| compound | symmetry | case | method | electron affinity [eV] | experimental value |
|---|---|---|---|---|---|
| orthorhombic TiSrO<sub>3</sub>(121) slab | Imma, No. 74 | top layer O, then SrTiO, from the bulk band edges | r2SCAN meta-GGA | 4.1 | TiSrO3 (perovskite, Pm-3m): electron affinity 4.1 eV (single crystal) |
| monoclinic LiN<sub>3</sub>(11-1) slab | C2/m, No. 12 | top layer N, then LiN, from the bulk band edges | r2SCAN meta-GGA | 1.9 | - |
| CaSn2N2 | R-3m | (0001) surface, ending in Sn over N, from the bulk band edges | HSE06 hybrid DFT | 3.9 | - |
| HgCd3Te4 | I-42m | (110) surface, ending in HgCdTe2 over Cd2Te2, from the bulk band edges | r²SCAN+rVV10 | 4.7 | - |
| PbZrO3 | R-3 | (0001) surface, ending in Pb over 3 O, from the bulk band edges | HSE06 hybrid DFT | 1.3 | - |
| tetragonal SnIn<sub>2</sub>ZnSb<sub>4</sub>(101) slab | I-42m, No. 121 | top layer a half-occupied layer of Zn, then Sb, from the bulk band edges | r²SCAN+rVV10 | 4.5 | - |
| YVO2(SeO3)2 | Aem2 | (110) surface, ending in O over O and O, from the bulk band edges | HSE06 hybrid DFT | 5.3 | - |
| orthorhombic ZrCuKSe<sub>3</sub>(010) slab | Cmcm, No. 63 | top layer a half-occupied layer of K, then 2 Se, from the bulk band edges | r2SCAN meta-GGA | 1.5 | - |